DFT results

1. TiMo2TaSi4 (Pmm2, No. 25), neutral Mo-on-Ti antisite defect (Mo_Ti), calculated in a cell of 32 atoms: MS-B86bl D(E) averaged from about 0.4 eV below to about 0.4 eV above E_F 0.491 states/eV per atom
2. Pt3AgAuCu2 (P1, No. 1): HSE06 hybrid DFT (remark: doubtful: it includes the strain energy of another functional's geometry) excess enthalpy over a mechanical mixture of C2/m Pt3Ag2Cu2 and C2/m Pt3Au2Cu2 -2.827 meV/atom
3. ordered Cd0.2Hg0.8Te (Cm, No. 8), Al atom occupying a Hg lattice site (Al_Hg) (site 2 of 2), 1 out of 12: r2SCAN meta-GGA lattice parameter along the a axis 7.972 angstrom, b-axis lattice constant 23.30 angstrom, c-axis lattice parameter 4.635 angstrom, ⟨d_NN⟩ (dopant site, 4-fold coordination) 2.671 angstrom, relative variation of the volume per atom -0.141 %
4. ScHfIr2 (I4/mmm, No. 139): PET-OMAD-S (machine-learned potential) lowest zone-centre optic mode frequency (negative when imaginary) 109.1 cm-1
5. CePdP (P63/mmc, No. 194): DFT (PBEsol) lattice parameter along the a axis 4.148 angstrom, c-axis lattice parameter 7.756 angstrom [expt.: a = 4.251, c = 7.81 Å]
6. chalcopyrite CuAlS2, Se atom occupying a Cu lattice site (Se_Cu), 1 out of 8: DFT (PBEsol) substitution energy E_sub 2.6 eV
7. Sc2In3AlN6 (Cm, No. 8), neutral interstitial N (N_i), calculated in a cell of 24 atoms: r2SCAN meta-GGA calculated largest gap near E_F 0.388 eV, calculated ε(lowest unoccupied) − ε(highest occupied) 0.388 eV
8. CaMg2Cu2, (010) thin film, ~9 Å thick, indexed on the ordered crystal's axes, outermost Mg replaced by Hg: HLE17 D(E) averaged from about 0.2 eV below to about 0.2 eV above E_F 0.603 states/eV per atom